r²SCAN run on Au2SnSb in Pmmm finished: mean Bader charge (Au) = -0.67 e, mean Bader charge (Sn) = 0.78 e, mean Bader charge (Sb) = 0.55 e
r²SCAN run on T2-MgAl2C2 in P-3m1 finished: volume = 11.4 Å³ per atom; vs measured: volume 11.49 Å³/atom (298 K, diffraction)
r²SCAN run on ordered Cd0.8Zn0.2O in I4 finished: field gradient Vzz (Cd) = 4.70 ×10²¹ V/m², field gradient's asymmetry (Cd) = 0.96, field gradient Vzz (Zn) = 3.32 ×10²¹ V/m², field gradient's asymmetry (Zn) = 0.00, quadrupole coupling size (Zn) = 9.78 MHz, highest NQR line (Zn) = 2.94 MHz
r²SCAN run on NiPd3As8 in R-3 finished: reflectance (450 nm) = 60 %, reflectance (550 nm) = 59 %, reflectance (633 nm) = 57 %, reflectance (650 nm) = 57 %
r²SCAN run on V2C in Pnma finished: mean Bader charge (V) = 0.94 e, mean Bader charge (C) = -1.87 e
r²SCAN run on ScRu2Al2 in P4/mbm finished: reflectance (450 nm) = 47 %, reflectance (550 nm) = 49 %, reflectance (633 nm) = 51 %, reflectance (650 nm) = 53 %
r²SCAN+rVV10 run on CsMgAsCl6 in P312 finished: mean Bader charge (Cs) = 0.90 e, mean Bader charge (Mg) = 1.74 e, mean Bader charge (As) = 1.38 e, mean Bader charge (Cl) = -0.67 e
r²SCAN run on Re2P5 in P-1 finished: hole mass (at 28° from [11−1]) = 0.64 m_e, hole mass (at 20° from [011]) = 0.90 m_e, hole mass (at 16° from [1−11]) = 1.5 m_e